compound	symmetry	system	functional	remark	result	experiment
IrPd2Sn4(11-20) slab	#166	10.5 Å slab	PBEsol	-	electronic DOS in a window of about ±0.2 eV centered on the Fermi energy 0.464 states/eV per atom	-
TiMo2(1 1 0) slab	#139	6.6 Å slab	LDA	doubtful: it includes the strain energy of another functional's geometry	surface energy 3.02 J/m2	-
SnHgS2(10-10) slab	#164	12.6 Å slab	AM05	doubtful: the gap is so narrow that the bands may be crossed or inverted	calculated band gap 0.06 eV	-
TiWN	#109	-	PBEsol	-	electronic DOS in a window of about ±0.2 eV centered on the Fermi energy 0.565 states/eV per atom; Hill shear modulus 130.2 GPa; aggregate Young's modulus Y (VRH) 336.4 GPa; stiffness matrix element C11 548.8 GPa; stiffness matrix element C12 156.2 GPa; stiffness matrix element C13 177.2 GPa	-
Ti3WFe2	P4/mmm	-	r2SCAN	-	average volume per atom 13.9 Å³/atom	-
ZrPdAs	#194	Au-for-Pd substitution (Au_Pd), sublattice concentration 1/12	MACE-MPA-0 (machine-learned potential)	-	substitutional energy 1.04 eV	-
NaICl2	#194	-	r2SCAN	-	directionally averaged hole effective mass (harmonic mean) 1.240 m0	-
Hf2Ta2C3N	Pmmm	neutral Ta-on-Hf antisite (next to 4 C and 2 N), 32-atom cell	r2SCAN	-	average nearest-neighbor outward relaxation at the defect site -0.035 Å; largest host-atom relaxation distance 0.035 Å	-
α-boron	#166	-	LDA	-	calculated band gap 1.35 eV	B (phase not stated): band gap 1.55 eV (298 K)
ScAlGe	#129	Ta-for-Sc substitution (Ta_Sc), sublattice concentration 1/8	PET-OMAD-S (machine-learned potential)	-	substitutional energy 1.06 eV	-
Sr2CdTeO6	#12	-	SevenNet-0+D3(BJ) (machine-learned potential)	-	formation energy -2.09 eV per atom	-
stannite-type Cu2HgSiTe4	-	-	r2SCAN	-	a-axis lattice constant 6.156 Å; length of lattice vector c 11.83 Å	a = 6.095 Å (tetragonal)
Zr3NiCu2Al3	#157	Ag-for-Cu substitution (Ag_Cu), sublattice concentration 1/6	PBEsol	-	electronic DOS in a window of about ±0.4 eV centered on the Fermi energy 0.589 states/eV per atom	-
Ir5Pt(0 1 0) slab	#65	17.3 Å slab	r2SCAN+SOC	-	electronic DOS in a window of about ±0.2 eV centered on the Fermi energy 1.073 states/eV per atom	-
Zr5Sb3Se	P63/mcm	Bi substituting for Sb, 1 in 12	PBEsol	-	electronic DOS in a window of about ±0.4 eV centered on the Fermi energy 0.581 states/eV per atom	-
La3AlO(1 0 0) slab	#63	3.8 Å slab	SevenNet-l3i5 (machine-learned potential)	-	surface energy 0.46 J/m2	-
Sn3Ge4Si5	#6	neutral vacancy on the Si sublattice (V_Si) (site 5 of 5), 24-site supercell, all Δμ = 0 relative to the elemental phases	PBEsol	-	formation energy 1.29 eV	-
cobalt monogermanide(1 0 0) slab	#62	13.4 Å slab	r2SCAN+rVV10	-	calculated band gap 0.00 eV	bulk CoGe (P213): band gap 0 eV (metallic, no gap)
LiCu2Si(1 1 0) slab	#225	4.0 Å slab	r2SCAN	-	surface energy 0.87 J/m2	-
Ir3Rh	#221	-	PET-MAD-S 1.6 (machine-learned potential)	-	average volume per atom 14.1 Å³/atom	-
HfRhSn	#190	neutral interstitial O atom (O_i), 36-site supercell, all Δμ = 0 relative to the elemental phases	TM	doubtful: it includes the strain energy of another functional's geometry	formation energy -3.26 eV	-
RaAg2SnSe4	#23	-	r2SCAN	-	average volume per atom 29.7 Å³/atom	-
LiO3	Imm2	(100) surface, 5.4 Å film	HSE06	-	calculated band gap 1.60 eV	-
ordered Ta0.6Nb0.4C(0 0 1) slab	#71	15.7 Å slab	BEEF-vdW	-	electronic DOS in a window of about ±0.2 eV centered on the Fermi energy 0.387 states/eV per atom	-
Ca4PdO6	#167	-	HSEsol	-	calculated largest E_g near the Fermi energy 3.545 eV; calculated energy of the lowest unoccupied state relative to the highest occupied state 3.545 eV	-
NaLiZnSe2	C2/m	-	HSE12+SOC	-	calculated band gap 2.98 eV	-
ordered In0.75Ga0.25Se	#8	2D sheet, layer count 1	HISS+SOC	doubtful	ionization potential (IP) 6.63 eV	-
NaAgGa2Se4	#82	-	HSE06	doubtful: the cell and its end members may not have kept one structure	formation energy referenced to the I-42d phases of AgGaSe2 and NaGaSe2 11.11 meV per atom	-
Ta3Cu2Al3	#156	-	EAM (force field)	-	stiffness matrix element C11 53.97 GPa; stiffness matrix element C12 122.5 GPa; stiffness matrix element C13 36.10 GPa; stiffness matrix element C33 130.4 GPa; stiffness matrix element C44 -22.53 GPa	-
BaSr2Ag3O6	#12	-	r2SCAN	-	average volume per atom 15.5 Å³/atom	-
Fe2Al3Si	#227	Ge-for-Si substitution (Ge_Si), sublattice concentration 1/4	r2SCAN+rVV10	-	electronic DOS in a window of about ±0.4 eV centered on the Fermi energy 0.539 states/eV per atom	-
ordered Sb2S1.5Se0.5Te	#160	-	HSE06+D3(BJ)	-	formation energy -0.22 eV per atom	-